First-principles data

r2SCAN run on MgIrIn (space group P42/mmc) finished: colour CIELAB (L*) = 70, colour CIELAB (a*) = 5, colour CIELAB (b*) = 13, colour CIELAB (C*) = 14
r2SCAN run on Mn2B3 (space group Cmcm, #63) finished: volume = 8.2 Å³ per atom
r2SCAN run on V2MoRh (space group P4/mmm, #123) finished: states at the Fermi level = 1.03 per eV per atom
r2SCAN+rVV10 run on ZnCN3H6I3 (space group P1, #1) finished: hole mass (along a) = 0.41 m_e, hole mass (at 17° from [01−1]) = 14 m_e, hole mass (at 18° from [011]) = 45 m_e
r2SCAN run on TiMnSi4 (space group P2) finished: mean Bader charge (Ti) = 1.21 e, mean Bader charge (Mn) = 0.33 e, mean Bader charge (Si) = -0.38 e
r2SCAN+rVV10 shifted to the HSE06 gap run on RbZnAuSe2 (space group Cmme, #67) finished: refractive index at long wavelengths = 2.40, electronic permittivity = 5.76, refractive index at 589 nm = 2.58, birefringence at long wavelengths = 0.168, birefringence at 589 nm = 0.273, onset of direct absorption at 1 per μm = 2.80 eV
HSE06 run on Ba2RuIrO6 (space group R-3m, #166) finished: calculated band gap = 1.28 eV
r2SCAN run on NaNp5S8 (space group I-4, #82) finished: mean Bader charge (Na) = 0.87 e, mean Bader charge (Np) = 1.86 e, mean Bader charge (S) = -1.27 e
r2SCAN+U run on CuFe5(PO4)6 (space group R3) finished: calculated band gap = 1.04 eV
r2SCAN run on CaEu2MoO6 (space group P21/c, #14) finished: nearest neighbours (Mo–O) = 1.95 Å, nearest neighbours (Ca–O) = 2.28 Å, nearest neighbours (Eu–O) = 2.39 Å
r2SCAN+rVV10 run on PdPtBr6 (space group P-31m, #162) finished: electron density of states mass = 15 m_e, effective density of conduction states at 300 K = 1.4e+21 per cm³, distance to the next conduction band of its spin = 0.00 eV, hole mass = 5.5 m_e, hole density of states mass = 11 m_e, effective density of valence states at 300 K = 9.1e+20 per cm³
r2SCAN run on TiAu5Zn4 (space group Pmmm, #47) finished: bulk modulus = 138 GPa
r2SCAN run on yttrium orthotantalate (space group P21/c, #14) finished: mean electron effective mass = 1.70 electron masses
r2SCAN run on Sc6Ir2In (space group Immm, #71) finished: electrons per atom (filled shells, Sc 3d) = 1.8, band centre from the Fermi level (filled shells, Sc 3d) = -1.70 eV, electrons per atom (filled shells, Ir 5d) = 8.1, band centre from the Fermi level (filled shells, Ir 5d) = -3.09 eV, electrons per atom (filled shells, In 5s) = 1.3, band centre from the Fermi level (filled shells, In 5s) = -5.90 eV
r2SCAN run on Ca3CuAu (space group C2/m, #12) finished: interband ε2 (0.5 eV) = 82, interband ε2 (0.75 eV) = 49, interband ε2 (1 eV) = 29, interband ε2 (1.25 eV) = 22, interband ε2 (1.5 eV) = 15, interband ε2 (2 eV) = 6.8
r2SCAN+rVV10 shifted to the HSE06 gap run on YAsS4 (space group P-1, #2) finished: refractive index at long wavelengths = 2.38, electronic permittivity = 5.64, refractive index at 589 nm = 2.52, birefringence at long wavelengths = 0.199, birefringence at 589 nm = 0.231, onset of direct absorption at 1 per μm = 2.74 eV
r2SCAN run on Sr3MoO6 (space group P1) finished: hole mass (at 13° from a) = 30 m_e
r2SCAN run on Pt2AgZn6 (space group C2/m) finished: elastic constant (C46) = 0.4 GPa
r2SCAN run on CaIrZnGe2 (space group I-4m2, #119) finished: interband ε2 (3 eV) = 11, interband ε2 (5 eV) = 8.6
r2SCAN shifted to the HSE06 gap run on AgAlMo2O8 (space group C2/c, #15) finished: refractive index at 589 nm (at 27° from a) = 2.00, refractive index at 589 nm (along b) = 2.06, refractive index at 589 nm (at 27° from c) = 2.08
r2SCAN+rVV10 run on C7H4N3OTl (space group P-1, #2) finished: mean Bader basin volume (Tl) = 28.7 Å³, mean Bader basin volume (C) = 9.6 Å³, mean Bader basin volume (O) = 13.1 Å³, mean Bader basin volume (N) = 16.7 Å³, mean Bader basin volume (H) = 6.5 Å³
r2SCAN run on SrPd4Pt2 (space group I4/mmm, #139) finished: formation energy = -0.36 eV per atom
HSE06 run on RbLiSnO2 (space group C2/m, #12) finished: calculated least direct gap = 3.34 eV, calculated band gap with spin-orbit coupling = 2.86 eV, calculated least direct gap with spin-orbit coupling = 3.34 eV
r2SCAN run on Y6Ge2PS3 (space group C2/m) finished: elastic constant (C46) = -8.3 GPa
r2SCAN run on Y2Ni5Cu5 (space group Pmmm, #47) finished: unscreened plasma energy of free electrons = 4.08 eV, lowest plasmon = 12.76 eV, plasmonic quality −ε1/ε2 at 633 nm = 0.29, sunlight absorbed by an opaque piece = 34 %, daylight through a 10 nm film = 23 %, width of hyperbolic range = 0.00 eV
r2SCAN run on FeRh9Zn2 (space group P4/mmm, #123) finished: formation energy = -0.13 eV per atom
r2SCAN run on SmZn2 (space group Imma, #74) finished: volume = 20.5 Å³ per atom [experiment: volume = 21.01 Å³/atom (diffraction)]
r2SCAN run on Ti4SnPN2 (space group P-6m2, #187) finished: electrons per atom (filled shells, P 3p) = 3.7, band centre from the Fermi level (filled shells, P 3p) = -3.80 eV, electrons per atom (filled shells, N 2p) = 4.1, band centre from the Fermi level (filled shells, N 2p) = -5.59 eV
r2SCAN run on Cu2PdGa (space group P4/mmm, #123) finished: states at the Fermi level per eV per atom of its element (Cu 3d) = 0.16, states at the Fermi level per eV per atom of its element (Pd 4d) = 0.35, states at the Fermi level per eV per atom of its element (Ga 4s) = 0.059, states at the Fermi level per eV per atom of its element (Ga 4p) = 0.63
r2SCAN run on lanthanum orthophosphate (space group Pnma, #62) finished: electron mass (along b) = 9.0 m_e, electron mass (along c) = 11 m_e, electron mass (along a) = 36 m_e
r2SCAN+rVV10 run on NiMn2Se3 (space group P21/m, #11) finished: electrons per atom (filled shells, Ni 3d) = 8.8, band centre from the Fermi level (filled shells, Ni 3d) = -2.24 eV, electrons per atom (filled shells, Mn 3d) = 5.4, band centre from the Fermi level (filled shells, Mn 3d) = -3.43 eV, electrons per atom (filled shells, Se 4p) = 4.8, band centre from the Fermi level (filled shells, Se 4p) = -3.60 eV
r2SCAN run on LaMn6Ge6 (space group Amm2, #38) finished: formation energy = -0.24 eV per atom